DFT results

| Crystal | Space group | System | Method | Remark | Result | experimental value |
|---|---|---|---|---|---|---|
| PbO | - | sheet, +1% biaxial strain in its plane | DFT (LDA) | - | ionization potential 4.97 eV | - |
| trigonal LiAg₂H₆ | P321 | (10-10) plane strained biaxially by +3% | RPBE | - | density of states within about 0.2 eV of the Fermi level 0.117 states/eV per atom | - |
| alpha-GeSe | Pnma | -3% biaxial strain in the (100) plane, other dimensions held | rev-vdW-DF2 | doubtful: the gap is so narrow that the bands may be crossed or inverted | computed smallest direct gap 0.450 eV | unstrained GeSe (Pnma): smallest direct gap = 1.15 eV (single crystal, room-temperature absorption) |
| orthorhombic ZrVN₂ | Pmmm | - | DFT-PBE | - | computed band gap 0.00 eV | - |